DFT results

compound & space group & method & elastic tensor component C$_{33}$ [GPa] & elastic tensor component C$_{44}$ [GPa] & elastic tensor component C$_{66}$ [GPa] & lab value \\
\hline
brownmillerite Sr$_2$Co$_2$O$_5$ & Ima2 & PBE+U & 147 & 36.4 & 54.5 & - \\
hexagonal CsMnBr$_3$ & P6$_3$/mmc & optB88-vdW & 42.4 & 4.7 & 10.6 & C33 = 39.3 GPa (single crystal, 298 K, ultrasonic phase comparison), C44 = 2.9 GPa (single crystal, 298 K, ultrasonic phase comparison) \\
tetragonal AgGaS$_2$ & - & BEEF-vdW & 65.3 & 23.3 & 28.0 & C33 = 75.8 GPa (chalcopyrite, Brillouin scattering), C44 = 24.1 GPa (tetragonal, single crystal, 298 K), C66 = 30.8 GPa (chalcopyrite, Brillouin scattering) \\
hcp Tb & P6$_3$/mmc & MS2 & 86.7 & 23.3 & 26.3 & C33 = 74.4 GPa (single crystal), C44 = 21.8 GPa (single crystal) \\
wulfenite (PbMoO$_4$) & - & rVV10 & 96.3 & 27.2 & 40.5 & C33 = 95.2 GPa (single crystal, 293 K), C44 = 26.7 GPa (experiment of Coquin 1971), C66 = 35.4 GPa (single crystal, 293 K) \\
chalcopyrite-type ZnSiP$_2$ & - & OFR2 & 144 & 73.8 & 71.9 & - \\
infinite-layer LaNiO$_2$ & - & BLYP & 230 & 30.5 & 75.0 & - \\
NaCl-type YbP & - & DFT (PBE) & 165 & 25.0 & 25.0 & C44 = 62 GPa (NaCl structure, single crystal, Brillouin scattering) \\